Simulation summary

tetragonal Ti2WAl in P4/mmm, neutral tungsten on the titanium site (W_{Ti}), 32-atom cell, from the pure elements; r2SCAN; defect formation enthalpy ΔHf: 0.51 eV
monoclinic La6SbTe3S2 (010) in C2/m, 6.5 Å film; HSE06; work function Φ: 2.33 eV
Sc2Bi2Sb2Te9, neutral tellurium vacancy (V_{Te}) (site 3 of 9) in a sheet, 30-atom cell; HSE06; calculated widest gap in the density of states around EF: 0.361 eV; calculated energy gap between occupied and unoccupied states: 0.282 eV
tetragonal Pd4Cu3As in I4/mmm, neutral copper vacancy (V_{Cu}) (next to 4 As, 2 Cu and 8 Pd), 32-atom cell, from the pure elements; HSE06 (remark: doubtful: it includes the strain energy of another functional's geometry); defect formation enthalpy ΔHf: 0.31 eV
orthorhombic cerium sesquisulfide (Ce2S3) in Pnma; MACE-MPA-0 (machine-learned potential); atomic volume: 23.2 Å³ per atom [experiment: volume = 24.27 Å³/atom (diffraction)]
orthorhombic LaCoIr in Imma; MACE-MPA-0 (machine-learned potential); transverse sound velocity vt of the polycrystalline aggregate: 1.521 km s⁻¹; θD from the mean sound velocity: 195.7 K
trigonal Hf8C3N3S2 in P-3m1; LDA; density of electronic states g(E) within roughly 0.4 eV on either side of the Fermi level: 0.286 states/eV per atom
tetragonal Ti5Rh4Pt in P4/mmm; PET-OMat-S (machine-learned potential); second-order elastic constant C44: 59.97 GPa; Voigt-Reuss-Hill Poisson ratio ν_VRH: 0.370; longitudinal wave velocity of the polycrystalline aggregate: 5.231 km s⁻¹; transverse sound velocity vt of the polycrystalline aggregate: 2.376 km s⁻¹; θD from the mean sound velocity: 322.5 K
tetragonal Sc4TiSb5 (100) in I4/mmm, 8.1 Å film; PBEsol; work function Φ: 4.18 eV
NaInP in C2/m, Ge substituting for P, 1 in 12; r2SCAN+rVV10; substitution energy: 1.26 eV
monoclinic Ga2AlN3 in Pm, neutral aluminum on the gallium site (Al_{Ga}) (site 3 of 4), 24-atom cell, from the pure elements; HSE06 (remark: doubtful: it includes the strain energy of another functional's geometry); defect formation enthalpy ΔHf: -1.87 eV
tetragonal Cs2PtHgBr6 (100) in I4/mmm, 7.8 Å film; r2SCAN; electron affinity (EA): 4.04 eV
cubic LaYRuCu (110) in F-43m, 7.3 Å film; HSE06; density of electronic states g(E) within roughly 0.2 eV on either side of the Fermi level: 0.651 states/eV per atom
rhombohedral MgS2C2O6F6 in R-3, ultrathin sheet, 2 layers; vdW-DF2; electron affinity (EA): 1.09 eV
TaVN in P3m1, Nb substituting for Ta, 1 in 9; r2SCAN; unit-cell edge length a: 2.992 angstrom; c-axis lattice parameter: 4.639 angstrom; average of the 3 shortest interatomic distances from the doping site: 2.167 angstrom; change in average atomic volume: 0.131 %
tetragonal BaAg4As2 (001) in P4_2/mnm, 4.3 Å film; vdW-DF2 (remark: doubtful: it includes the strain energy of another functional's geometry); surface energy per unit area: 0.56 J/m^2
LaCo2BP in I4mm, neutral La vacancy, 25-atom cell, from the pure elements; HSE06 (remark: doubtful: it includes the strain energy of another functional's geometry); defect formation enthalpy ΔHf: 3.76 eV
monoclinic Ag2MnAlS4 in C2; PBEsol; density of electronic states g(E) within roughly 0.4 eV on either side of the Fermi level: 0.320 states/eV per atom; spin polarization P close to the Fermi level: 97.98 %; max. atomic spin moment ms: 3.467 μ_B
VMnIrNi in Pmmm, Fe substituting for V, 1 in 8; PBEsol (remark: doubtful); unit-cell edge length a: 3.580 angstrom; b-axis lattice constant: 3.654 angstrom; c-axis lattice parameter: 3.662 angstrom; average of the 12 shortest interatomic distances from the doping site: 2.563 angstrom; change in average atomic volume: -0.281 %
hexagonal HfPdSn in P6_3mc, neutral hydrogen in an interstitial position (H_{i}), 36-atom cell, from the pure elements; r2SCAN; defect formation enthalpy ΔHf: 0.80 eV
rhombohedral ordered Ga0.75Al0.25P0.75Sb0.25 in R3m, neutral phosphorus vacancy (V_{P}) (next to 4 Ga), 32-atom cell; HSE06 (remark: doubtful); net spin magnetization integrated over the cell: 0.500 μ_B; max. atomic spin moment ms: 0.140 μ_B
rhombohedral SrRhZnIn (11-20) in R3m, 8.8 Å film; HSE06; calculated band-gap energy: 0.00 eV
hexagonal TiNbGaC in P-6m2, silicon atom occupying a carbon lattice site (Si_{C}), 25% Si; PBEsol; density of electronic states g(E) within roughly 0.4 eV on either side of the Fermi level: 0.466 states/eV per atom
Nb4W3C3N4 in P3m1; MS2; density of electronic states g(E) within roughly 0.4 eV on either side of the Fermi level: 0.191 states/eV per atom
orthorhombic MnAu5Cu6 (001) in Immm, 11.8 Å film; r2SCAN; density of electronic states g(E) within roughly 0.2 eV on either side of the Fermi level: 0.338 states/eV per atom; spin polarization P close to the Fermi level: -0.51 %; max. atomic spin moment ms: 4.186 μ_B
monoclinic NbW2Mo8 (110) in C2/m, 8.3 Å film; r2SCAN; density of electronic states g(E) within roughly 0.2 eV on either side of the Fermi level: 0.851 states/eV per atom
trigonal Hf2PtS4Se2 in P3m1, neutral selenium on the sulfur site (Se_{S}) (site 1 of 4), 36-atom cell; HSE06+D3(BJ); calculated widest gap in the density of states around EF: 1.027 eV; calculated energy gap between occupied and unoccupied states: 1.027 eV
ordered Hf0.5Zr0.5S3, ultrathin sheet; SevenNet-l3i5 (machine-learned potential); maximum zone-centre phonon frequency ω_max of the modelled cell: 492.3 cm-1; E_mix (reference: ZrS3 and HfS3 sheets of the same type): 1.142 meV atom⁻¹
Sr3MgIn2, slab cut parallel to the (110) plane, about 9 Å thick, with Al for the outermost In; SOGGA (remark: doubtful); density of electronic states g(E) within roughly 0.2 eV on either side of the Fermi level: 0.947 states/eV per atom
hexagonal Cu3Sn2Bi in P6_3/mmc; HSE06; calculated band-gap energy: 0.00 eV
monoclinic Sr2ZnNAs in P2_1/m; HSE06; calculated band-gap energy: 1.51 eV
Ba5Ag3 in P63/mcm; HSE06; density of electronic states g(E) within roughly 0.4 eV on either side of the Fermi level: 0.814 states/eV per atom